With MS2, we obtain for orthorhombic Mg₄HfTiS₈ (#17) a V/N of 20.7 A^3/atom. With GGA-PBE, we obtain for La7Fe2Zn (P4/mbm) a V/N of 28.6 A^3/atom. Calculations on trigonal LaAlSc₂O₆ (#164) with GGA-PBEsol yield a V/N of 12.9 A^3/atom. With PBE+D3(BJ), we obtain for In4Ga4SSe7 (P3m1) (at 2 GPa) a V/N of 24.9 A^3/atom. With SevenNet-0 (machine-learned potential), we obtain for tetragonal MnFePd₃Ni₃ (#115) (-0.5% uniaxial strain along [110]) a V/N of 13.1 A^3/atom. With MACE-MPA-0 (machine-learned potential), we obtain for monoclinic Sr₂RuSnO₆ (#12) a V/N of 13.3 A^3/atom. With GGA-PBEsol, we obtain for orthorhombic ScAlO₃ (#74) a V/N of 9.5 A^3/atom. Measurements on ScAlO3 (Pnma) find a volume of 9.30 Å³/atom (diffraction). With PET-OMat-S (machine-learned potential), we obtain for hexagonal ScCo₆Ge₆ (#191) a V/N of 13.2 A^3/atom.